Simulation summary

1. SnSiO4 in C2: SevenNet-l3i5 (machine-learned potential) (remark: without LO-TO splitting) highest phonon wavenumber at q = 0 (without LO–TO splitting) 1130 cm-1
2. InGa₂As₃ in Imm2, +1% biaxial strain in the (010) plane, other dimensions held: MACE-MPA-0 (machine-learned potential) (remark: without LO-TO splitting) highest phonon wavenumber at q = 0 (without LO–TO splitting) 236 cm-1
3. PtSn₃S₅Se₃ in Pm: MACE-MPA-0+D3(BJ) (machine-learned potential) (remark: without LO-TO splitting) highest phonon wavenumber at q = 0 (without LO–TO splitting) 319 cm-1
4. ZrGeSi₂O₈ in C2: MACE-MPA-0 (machine-learned potential) (remark: without LO-TO splitting) highest phonon wavenumber at q = 0 (without LO–TO splitting) 1004 cm-1
5. WC-type molybdenum mononitride in P-6m2, +2.4% biaxial strain in the (0001) plane, other dimensions held: PBEsol (remark: without LO-TO splitting) highest phonon wavenumber at q = 0 (without LO–TO splitting) 472 cm-1
6. gallium monosulfide, two-dimensional structure, +4.8% biaxial strain in its plane: PBE (remark: without LO-TO splitting) highest phonon wavenumber at q = 0 (without LO–TO splitting) 324 cm-1
7. Ga₂PBr in R3m: PBE+D3(BJ) (remark: without LO-TO splitting) highest phonon wavenumber at q = 0 (without LO–TO splitting) 384 cm-1
8. rhombohedral elemental antimony: PBEsol (remark: without LO-TO splitting) highest phonon wavenumber at q = 0 (without LO–TO splitting) 137 cm-1; vs expt.: highest zone-centre phonon 155.8 cm⁻¹ (single crystal, 7 K, femtosecond pump-probe reflectivity)